Computed values

crystal	symmetry	case	theory	mean atomic volume [Å^3/atom]	measured
Au2RuBr6	R-3	-	rev-vdW-DF2	25	-
Au7Cu2In2	No. 71	+3% biaxial strain in the (001) plane	DFT (PBEsol)	18	-
bismuth oxyselenide (Bi2O2Se)	No. 139	-1.6% uniaxial strain along [100]	PET-OMat-S (machine-learned potential)	19	unstrained Bi2O2Se (I4/mmm): volume = 18.49 Å³/atom (diffraction)
Cu2Ag	No. 139	-	DFT (PBEsol)	13	-